Computed values

We ran DFT (LDA) on Na2Au [I4/mcm] (remark: without LO-TO splitting) and found that its highest Γ-point phonon frequency is 205 cm⁻¹.
We ran rev-vdW-DF2 on TaWTe4 [P-6m2, no. 187] and found that its cell volume per atom is 26.2 A^3/atom.
We ran DFT-PBE on In4Ga2P3As3 [Cm, no. 8] (+3% biaxial strain parallel to (001), zero out-of-plane strain) (remark: doubtful: the gap is so narrow that the bands may be crossed or inverted) and found that its calculated minimum direct energy gap is 0.071 eV.
We ran optB88-vdW on Li5AgO2S [P4/mmm, no. 123] and found that its G_Hill is 20.00 GPa, its polycrystalline Young's modulus (Hill) is 53.01 GPa, its elastic stiffness constant C11 is 95.92 GPa, its elastic stiffness constant C12 is 11.78 GPa and its elastic stiffness constant C13 is 35.82 GPa.
We ran DFT-PBE on ε-hafnium dihydride [I4/mmm, no. 139] and found that its D(E) averaged from about 0.2 eV below to about 0.2 eV above EF is 0.181 states/eV per atom, its mean magnitude of the group velocity on the Fermi surface is 4.768 10⁵ m/s, its direction-averaged ωp is 3.945 eV, its ωp (basal plane) is 3.904 eV, its unscreened plasma frequency along c is 4.026 eV and its ρ0λ averaged over transport directions is 18.95 10⁻¹⁶ Ω m².
When beta-GaAlO3 [C2/m, no. 12] (+1.2% (010) biaxial strain) is calculated with HSE06@PBE, the calculated minimum direct energy gap is 4.702 eV. In the lab, GaAlO3 (alloy, R-3c) shows a band gap of 6.45 eV (film, XPS energy-loss onset).
We ran PET-OMat-S (machine-learned potential) on neodymium cuprate [I4/mmm, no. 139] (uniaxial [100] strain of +3%) and found that its strain energy per atom is 5.400 meV/atom and its σ_uniaxial (tensile > 0) is 4.234 GPa.
We ran PET-OMAD-S (machine-learned potential) on VPdGe [P4/nmm] and found that its ΔEf is -0.38 eV/atom.